Computed values

| compound | space group | system | theory | remark | result | observed |
|---|---|---|---|---|---|---|
| tetragonal platinum(II) sulfide | P4_2/mmc, no. 131 | -0.75% uniaxial strain along [001] | DFT-PBEsol | - | calculated minimum direct energy gap 0.570 eV | unstrained PtS (tetragonal, B17, P42/mmc): optical gap = 0.8 eV (polycrystal) |
| SnS | P42/mmc | - | PW91 | - | average DOS within approximately ±0.2 eV of the Fermi level 0.532 states/eV per atom; ⟨vF⟩ 4.426 10⁵ m/s | - |
| B3 beryllium sulfide | - | -3% uniaxial strain along [111] | DFT-PBEsol | - | lowest zone-center optical phonon frequency (negative if imaginary) 586.0 cm^-1 | - |
| cubic V3W | Fm-3m, no. 225 | - | PET-OMAD-S (machine-learned potential) | - | formation energy from the elements -0.1 eV/atom | - |
| tetragonal MoNbTi | I4mm, no. 107 | - | DFT-r2SCAN | without LO-TO splitting | highest-frequency Γ mode without LO–TO splitting 238 cm^-1 | - |
| CdCl2-type CdBr2 | R-3m | +4.5% uniaxial strain along [11-20] | DFT (LDA) | - | E_strain 6.646 meV atom⁻¹; tension-positive uniaxial stress 1.742 GPa | - |
| tetragonal AgAlSi | P4/nmm, no. 129 | - | DFT-r2SCAN | doubtful | intraband plasma energy for polarisation parallel to the c axis 3.401 eV | - |
| hexagonal MoN2V | P-6m2, no. 187 | on the lattice of NbVN2 | DFT-PBEsol | - | (ρλ)_ab 8.440 10⁻¹⁶ Ω m²; ρ0λ along c 113.7 10⁻¹⁶ Ω m² | - |
| TiMo2Al | P4/mmm | - | DFT-PBE | - | cell volume per atom 16 Å3/atom | - |
| NaN3 | R-3m | - | DFT (LDA) | - | lowest zone-center optical phonon frequency (negative if imaginary) 141.5 cm^-1 | - |
| BAl2P2As | P3m1 | - | WC | - | calculated band-gap energy 0.9 eV | - |
| trigonal NbSiTi | P3m1, no. 156 | - | PET-MAD-S 1.6 (machine-learned potential) | - | formation energy from the elements -0.1 eV/atom | - |
| rock salt zirconium nitride | - | -1.5% biaxial strain in the (001) plane | DFT-PBEsol | - | average DOS within approximately ±0.2 eV of the Fermi level 0.317 states/eV per atom; ⟨vF⟩ 10.49 10⁵ m/s; direction-averaged ωp 9.101 eV; in-plane Drude plasma frequency 9.171 eV; intraband plasma energy for polarisation parallel to the c axis 8.959 eV; bulk resistivity × MFP, directional mean 6.447 10⁻¹⁶ Ω m² | ZrN (Fm-3m): plasma energy = 7.35 eV (film, 295 K, Drude-Lorentz fit to published optical spectra), plasma energy = 8.07 eV (at room temperature, by spectroscopic ellipsometry, on an epitaxial film), plasma energy = 8.08 eV (film, Drude-Lorentz fit to a published dielectric function) |
| tetragonal Al2CuNi | P4/mmm, no. 123 | - | DFT-PBEsol | without LO-TO splitting | highest-frequency Γ mode without LO–TO splitting 356 cm^-1 | - |
| CaGe | Cmcm | - | PBEsol+SOC | doubtful | ⟨vF⟩ 3.822 10⁵ m/s | - |
| tetragonal C4Si3Ti | P-4m2, no. 115 | -2% biaxial strain in the (001) plane | HSEsol | - | calculated band-gap energy 1.7 eV | - |
| trigonal Ga2N3Y | P3m1, no. 156 | - | DFT-PBEsol | - | CBM effective mass 0.16 m_0 | - |
| hexagonal AlCu | P6_3/mmc, no. 194 | - | DFT-PBEsol | - | phonon-limited in-plane resistivity ρab at room temperature 9.036 μΩ-cm; phonon contribution to the c-axis resistivity at room temperature 8.881 μΩ-cm; λe-ph 0.375; electron mean free path (EMFP) at room temperature 12.08 nm | AlCu (C2/m): resistivity = 11.4 μΩ cm, resistivity = 8.7 μΩ cm (295 K) |
| magnesium oxide | - | -1.5% biaxial strain in the (001) plane, other dimensions held | GW (G₀W₀@PBE) | - | calculated minimum direct energy gap 7.502 eV | unstrained MgO (Fm-3m): band gap = 7.6 eV |
| tetragonal CMoN2Ti2 | I4mm, no. 107 | - | DFT-r2SCAN | - | ρ0λ along c 36.16 10⁻¹⁶ Ω m² | - |
| aluminum | - | - | DFT-PBEsol | - | maximum zone-centre phonon frequency ω_max of the modelled cell 325.0 cm^-1; VRH Poisson's ratio 0.310; polycrystalline longitudinal elastic wave velocity vl 6.853 km/s; isotropic aggregate VS 3.594 km/s; Debye temperature ΘD from the average sound velocity 472.8 K | Poisson's ratio = 0.35 (fcc), longitudinal speed of sound = 6.32 km/s (at 5 MHz), transverse speed of sound = 3.12 km/s (298 K, isotropic medium value), Debye temperature = 428 K (compiled low-temperature limit) |
| Ta4As3P | C2 | - | PET-OMAD-S (machine-learned potential) | - | modulus of rigidity (Hill average) 95.11 GPa; Hill-averaged Young's modulus 243.7 GPa; maximum zone-centre phonon frequency ω_max of the modelled cell 364.3 cm^-1; enthalpy of mixing ΔH_mix from the I41md end members TaP and TaAs 9.186 meV atom⁻¹; VRH Poisson's ratio 0.281; polycrystalline longitudinal elastic wave velocity vl 5.063 km/s | - |
| trigonal InN3Y2 | P-3m1, no. 164 | - | PET-OMat-S (machine-learned potential) | - | lowest zone-center optical phonon frequency (negative if imaginary) 93.79 cm^-1 | - |
| tetragonal SSeZn2 | P-4m2, no. 115 | -2% biaxial strain in the (001) plane | r²SCAN+rVV10 | - | cell volume per atom 21 Å3/atom | - |